First-principles data

According to r²SCAN+rVV10, tetragonal HfPdNi (I4mm) has a mean atomic volume of 15 Å³/atom.
At the PBEsol+D3(BJ) level, rhombohedral GeBiTe3 (R-3) shows a lowest zone-center optical phonon frequency (negative if imaginary) of 36.22 cm^-1.
According to r2SCAN meta-GGA, Y2ScAg3O6 (C2/m) has a low-frequency dielectric constant of 11.
At the DFT-LDA level, rhombohedral Sb2S2Se (R-3m) shows a harmonic average of the effective mass of holes over crystal directions of 0.511 m_e.
At the r2SCAN meta-GGA level, tetragonal Ti3Cu2 (I4/mmm) (remark: doubtful) shows a resistivity ρ at 300 K of 147 micro-ohm cm.
According to HSE06 hybrid DFT, stannite CuZn2InS4 (I-42m) has a lattice parameter a of 5.485 angstrom, a length of lattice vector c of 11.02 angstrom, a crystallographic density Dx of 4.379 g/cm^3, an average nearest-neighbor distance of 2.358 angstrom, a shortest bond length from In to its first coordination sphere of 2.468 angstrom and a first-shell In bond distance (max.) of 2.468 angstrom.
At the MACE-MPA-0 (machine-learned potential) level, tetragonal BeHgGe2P4 (I-4) shows a mean atomic volume of 20 Å³/atom.
According to PET-OMAD-S (machine-learned potential), hexagonal CsBC (P-6m2) has a bulk modulus of 121 GPa.
According to BEEF-vdW, orthorhombic CaAuLi (Imm2) (under 4.5 GPa pressure) has a mean atomic volume of 21 Å³/atom.
At the HSE06 hybrid DFT level, orthorhombic YRuIr (Imma) (biaxial ε∥ = -3%, (001) plane) shows a mean atomic volume of 17 Å³/atom.
According to HSE06 hybrid DFT, monoclinic KNaZnO2 (C2/c) (remark: without LO-TO splitting) has a highest optical phonon frequency at Γ of 539 cm^-1.
At the HSE06 hybrid DFT level, tetragonal Ta2VNi (P4/mmm) (remark: without LO-TO splitting) shows a highest optical phonon frequency at Γ of 283 cm^-1.
At the r2SCAN meta-GGA level, rhombohedral CaPtCu2 (R3m) (remark: without LO-TO splitting) shows a highest optical phonon frequency at Γ of 241 cm^-1.
According to DFT (PBEsol), Ta3W (P2/m) has a resistivity ρ at 300 K of 11 micro-ohm cm.
In experiments on ScPO4 (I41/amd), the volume is 10.43 Å³/atom (diffraction). According to DFT (PBEsol), zircon-type scandium orthophosphate (I41/amd) has a mean atomic volume of 10 Å³/atom.
According to r2SCAN meta-GGA, GaB4As4Sb (Imm2) has a me* of 0.32 m_e.
According to DFT (PBEsol), Co8N (Fm-3m) has a total magnetic moment per atom of 1.2 μ_B/atom.
At the SevenNet-0 (machine-learned potential) level, cubic SrSnH6 (Fm-3m) shows a G_Hill of 12.30 GPa, an E_VRH of 31.27 GPa, an elastic stiffness constant C11 of 50.13 GPa, an elastic stiffness constant C12 of 9.12 GPa, an elastic stiffness constant C44 of 8.62 GPa and a Poisson's ratio (Voigt–Reuss–Hill average) of 0.271.
According to r²SCAN+rVV10, PtMn (R-3m) (remark: not the ground state; doubtful) has an electronic DOS in a window of about ±0.2 eV centered on the Fermi energy of 1.220 states/eV per atom and an average electron speed at the Fermi level of 3.422 10⁵ m/s.
According to RS-DDH, orthorhombic Mg2GeZnO4 (Pmm2) (in the unit cell of Mg2SnZnO4) has a calculated min. direct gap of 3.578 eV.
According to DFT (PBEsol), SrGa4Se7 (C2/c) (remark: doubtful) has an orientationally averaged electronic relative permittivity εr,∞ of 7.027 and a mean long-wavelength refractive index of 2.651.
According to HSE06 hybrid DFT, monoclinic Sr2SiF8 (C2/m) (under uniaxial strain of +2% in the [001] direction) has a mean atomic volume of 15 Å³/atom.
At the r2SCAN meta-GGA level, rhombohedral GeC (germanium carbide) (R-3m) shows a lowest zone-center optical phonon frequency (negative if imaginary) of 138.4 cm^-1, an isotropic average of the lattice thermal conductivity tensor at 300 K of 152.0 W m⁻¹ K⁻¹, a lattice thermal conductivity κ⊥ (normal to c) at 300 K of 160.9 W m⁻¹ K⁻¹, a κL,c(300 K) of 134.1 W m⁻¹ K⁻¹ and an average lattice thermal conductivity of the isotopically pure crystal at 300 K of 245.7 W m⁻¹ K⁻¹.
According to PET-OMAD-S (machine-learned potential), rhombohedral Ta5Mo2 (R-3m) has an elastic stiffness constant C44 of 56.42 GPa, a Poisson's ratio (Voigt–Reuss–Hill average) of 0.383, a polycrystalline P-wave velocity of 4.131 km/s, an aggregate shear-wave velocity VS of 1.798 km/s and a Debye temperature from elastic constants of 235.6 K.